{"compound": "Mo1 S1 Se1", "space_group": "P-6m2", "system": "-1.5% uniaxial strain along [11-20]", "method": "PBE+D3(BJ)", "remark": "doubtful", "mean electron effective mass [m_e]": 0.54}
{"compound": "H1 Li4 P1", "space_group": "I41/a", "method": "PBE+D3", "elastic Debye temperature [K]": 498.5}
{"compound": "Co1 Fe2 Pd5", "space_group": "P4/mmm", "method": "PET-OMat-S (machine-learned potential)", "volume [Å³/atom]": 14.1}
{"compound": "O4 Ta1 Ti1", "space_group": "P-421m", "system": "-0.75% biaxial strain in the (001) plane", "method": "DFT (r2SCAN)", "net magnetic moment [μB/atom]": 0.17}
{"compound": "Br1 Cl1 K2", "space_group": "R-3m", "method": "DFT (PBE)", "lowest optical phonon at the zone centre (negative if imaginary) [cm⁻¹]": 79.86}
{"compound": "Mg4WSiO8", "space_group": "P3m1", "method": "HSEsol", "computed band gap [eV]": 0.00}
{"compound": "O8 Si3 Ti1", "space_group": "Cmmm", "system": "-2.4% biaxial strain in the (100) plane", "method": "DFT (PBEsol)", "volume [Å³/atom]": 8.2}
{"compound": "Cd1 Hg1 Te2", "space_group": "P3m1", "method": "DFT (PBE)", "volume [Å³/atom]": 36.3}
{"compound": "As2 Ga2 In1 N1", "space_group": "P3m1", "method": "DFT (r2SCAN)", "remark": "without LO-TO splitting", "highest zone-center phonon frequency [cm-1]": 523}
{"compound": "Ge1 Pt2 Si1", "space_group": "Pmn21", "system": "-1% biaxial strain in the (010) plane", "method": "DFT (PBEsol)", "density of states at the Fermi level [states/eV per atom]": 0.230, "energy relative to the unstrained cell [meV/atom]": 2.206, "mean in-plane stress, positive in tension [GPa]": -2.288}
{"compound": "Ga2 N6 Sc3 Y1", "space_group": "Cm", "method": "MACE-MPA-0 (machine-learned potential)", "lowest optical phonon at the zone centre (negative if imaginary) [cm⁻¹]": 85.93}
{"compound": "Cd6 S5 Se1", "space_group": "P-3m1", "method": "DFT (PBE)", "formation energy [eV/atom]": -0.51}
{"compound": "As1 Ga3 In1 N3", "space_group": "P3m1", "method": "DFT (PBEsol)", "density of states within about 0.2 eV of the Fermi level [states/eV per atom]": 0.121}
{"compound": "KLaTiNbO6", "space_group": "F-43m", "method": "DFT (PBEsol)", "lattice constant a [Å]": 7.885, "density [g/cm³]": 5.620, "mean distance to the nearest neighbour [Å]": 2.125}
{"compound": "Bi2Te3", "system": "sheet", "method": "DFT (PBEsol)", "computed smallest direct gap [eV]": 1.237}
{"compound": "N2 O1 Si1 Ti1", "space_group": "Cc", "system": "+1.2% biaxial strain in the (010) plane", "method": "B3LYP", "computed band gap [eV]": 4.05}
{"compound": "Hg3 S2 Te1", "space_group": "C2", "system": "+2.4% biaxial strain in the (100) plane", "method": "GW (G0W0 from PBE)", "computed smallest direct gap [eV]": 1.221}
{"compound": "Ga3 Pt5", "space_group": "Cmmm", "system": "at 15 GPa", "method": "PET-MAD-S 1.6 (machine-learned potential)", "volume [Å³/atom]": 13.9, "expt.": "Ga3 Pt5 (Cmmm) at ambient pressure: volume = 14.74 Å³/atom (diffraction)"}
{"compound": "As1 Nb2 P3", "space_group": "Cm", "method": "DFT (PBE)", "remark": "without LO-TO splitting", "highest zone-center phonon frequency [cm-1]": 381}
{"compound": "Cd1 Mn3 Se4", "space_group": "P3m1", "system": "+1.6% biaxial strain in the (0001) plane", "method": "PBE0", "net magnetic moment [μB/atom]": 1.88}
{"compound": "Cu6InBi", "space_group": "Pmm2", "method": "DFT (PBE)", "density of states within about 0.2 eV of the Fermi level [states/eV per atom]": 0.297}
{"compound": "Pb6CdSe7", "space_group": "R-3m", "method": "BLYP", "hole mass (harmonic mean over directions) [m_e]": 0.163}
{"compound": "Hg6 O7 Si2", "space_group": "C2/m", "system": "-2% biaxial strain in the (010) plane", "method": "DFT (PBEsol)", "mean in-plane stress, positive in tension [GPa]": -3.461}
{"compound": "Ge1 N4 Si2", "space_group": "Pm", "system": "+1.6% uniaxial strain along [001]", "method": "PBE+D3", "hole mass (harmonic mean over directions) [m_e]": 1.159}
{"compound": "rhombohedral Al4C3", "space_group": "R-3m", "method": "PBE+D3", "volume [Å³/atom]": 11.4, "expt.": "volume = 11.42 Å³/atom (diffraction)"}
{"compound": "In2GaTe2Se", "space_group": "Immm", "system": "at 3 GPa", "method": "DFT (PBEsol)", "volume [Å³/atom]": 25.0}
{"compound": "fluorite-type CoSi2", "space_group": "Fm-3m", "method": "DFT (PBE)", "volume [Å³/atom]": 12.9, "expt.": "volume = 12.87 Å³/atom (diffraction)"}
{"compound": "Ba2 O6 Ti1 Zr1", "space_group": "I4/mmm", "system": "on the lattice of Ba2ZrPbO6", "method": "DFT (r2SCAN)", "remark": "doubtful", "mean electron effective mass [m_e]": 0.76}
{"compound": "Ge3 Ni4 Si1", "space_group": "Pm", "system": "+2% uniaxial strain along [001]", "method": "optB88-vdW", "density of states within about 0.2 eV of the Fermi level [states/eV per atom]": 0.315}
{"compound": "Co1 Ni2 Si6", "space_group": "P-3m1", "system": "-3% biaxial strain in the (0001) plane", "method": "DFT (PBE)", "volume [Å³/atom]": 12.5}
{"compound": "Al1 I2 Pd4 Ru1", "system": "isolated sheet, +3% biaxial strain in its plane", "method": "DFT (PBE)", "density of states within about 0.2 eV of the Fermi level [states/eV per atom]": 0.965, "energy relative to the unstrained cell [meV/atom]": 11.14, "mean in-plane stress, positive in tension [N/m]": 2.353}
{"compound": "Hf1 O8 Zr3", "space_group": "Pmm2", "system": "+0.8% biaxial strain in the (100) plane", "method": "DFT (PBEsol)", "mean electron effective mass [m_e]": 0.80}